## AgAuSe [C2/m]
r2SCAN meta-GGA results
net magnetic moment μ: 0.00 μB/atom

## intermetallic HoPt4(121) [Imma]
r2SCAN meta-GGA results
E_surf: 1.73 J/m^2

## calcium magnesium fluoride (CaMg2F6) [P4_2/mnm], (102)-oriented surface
r2SCAN meta-GGA results
E_surf: 0.74 J/m^2

## MgGeP2 [I-42d]
strained cells' stresses (r2SCAN+rVV10) results
longitudinal modulus used as AMSET input: 121 GPa

## CdAs2O6 [P-31m]
an optimally tuned hybrid (PBE-based) results
tuned short-range exact-exchange mixing parameter: 26.6 %
spread of the Wannier function used for tuning: 0.90 Å²

## scandium iridium oxide (Sc2IrO6) [P321]
r2SCAN meta-GGA results
net magnetic moment μ: 0.00 μB/atom

## zinc gallate spinel
Meep, on r2SCAN with the gap of HSE06 results
flat-lens zone efficiency at λ = 532 nm: 21 %

## Ag2CuAsSe4 [I-4]
r2SCAN+rVV10 results
ΔE_f: -0.11 eV/atom

## MnFe8 [R-3], (22-43) surface
r2SCAN meta-GGA results
E_surf: 2.13 J/m^2

## T2-MgAl2C2
PBEsol, with HSE06's band energies results
relative contribution of acoustic modes to the resistivity of holes, to the nearest 5%: 30 %
hole momentum relaxation time: 21 fs
μ_p ∥ c (uniaxial crystal): 140 cm²/(V s)
μ_h (best axis, full matrix elements): 140 cm²/(V s)
thermopower magnitude at a hole density of 10¹⁸ cm⁻³ from the same model: 560 μV K⁻¹
valence-band DOS mass m*_DOS based on HSE06 band energies: 3.19 m0

## scheelite zirconium germanate
HSE06 hybrid DFT results
mean atomic volume: 10.4 A^3/atom
expt.: volume 10.41 Å³/atom (diffraction)

## Y6Ga2Al [Pnma], wavelength: 555, thickness: 200
r2SCAN meta-GGA results
smallest principal value of ħω_p: 1.40 eV
ratio of the second-largest to the largest principal plasma energy: 1
555 nm reflectivity: 52 %
plasmonic FOM (−Re ε/Im ε) at 555 nm: 0.14
color coordinate L*: 77.3
redness (a*): 1

## cadmium zinc telluride (Cd4ZnTe5) [I-4]
HSE06 hybrid DFT results
calculated direct gap E_g^dir: 1.69 eV
expt.: Cd4ZnTe5 (alloy, F-43m): band gap 1.57 eV (300 K, optical transmission cut-on)

## La5Ni2Cu5 [C2/m], (20-3) surface, no spin
r2SCAN meta-GGA results
E_surf: 0.94 J/m^2

## intermetallic CoIr [P-6m2]
r2SCAN meta-GGA results
mean atomic volume: 12.9 A^3/atom

## intermetallic Fe8Al3 [R-3m]
r2SCAN meta-GGA results
energy width of the hyperbolic regime: 0.00 eV
chroma: 6
color coordinate L*: 79
redness (a*): 1
b* value: 6
smallest principal value of ħω_p: 5.56 eV

## FeOBr (iron oxybromide) [Pmmn]
r2SCAN+U results
bulk elastic modulus: 31 GPa

## FeCr(PO4)2 [P2_1/m]
r2SCAN+U results
mean atomic volume: 11.1 A^3/atom

## magnesium zinc sulfide (Mg2ZnS3) [Cmc2_1], temperature: 600, bands: hse06, carriers: holes, doping: 19
strained cells' levels (r2SCAN, without spin-orbit coupling) results
hole deformation potential: 2.2 eV

## intermetallic Ca2Pd3Al(01-15) [R-3m]
r2SCAN meta-GGA results
work function: 3.25 eV

## rock salt thorium monoselenide
r2SCAN meta-GGA results
ΔE_f: -1.72 eV/atom

## intermetallic PrZnGa [P6_3/mmc]
r2SCAN meta-GGA results
remark: 4f moments left out
net magnetic moment μ: 0.00 μB/atom

## MnPtTeO6 [P-31c], gap: HSE06, wavelength: 589, thickness: 200
r2SCAN+U with independent particles and HSE06's gap, at 589 nm results
index of refraction at λ = 589 nm (if hν is below the direct bandgap): 2.34
double refraction at 589 nm (if that is longer than the direct-gap wavelength): 0.241

## half-Heusler ThNiSn
AMSET without the carriers' screening of phonons (r2SCAN's bands fitted to HSE06's, with spin-orbit coupling) results
polar optical phonon (POP) fraction of intrinsic hole scattering at room temperature: 87 %
p-type power factor anisotropy at room temperature (AMSET, best-axis peak over worst-axis value at the same doping): 1.0
maximum p-type power factor along the best axis at room temperature from AMSET: 67.4 μW/(cm K²)
electrical conductivity σ computed with AMSET for 10¹⁹ cm⁻³ hole doping at room temperature: 1048 S/cm
μ_h (p = 10¹⁹ cm⁻³, 300 K, AMSET): 652 cm²/(V s)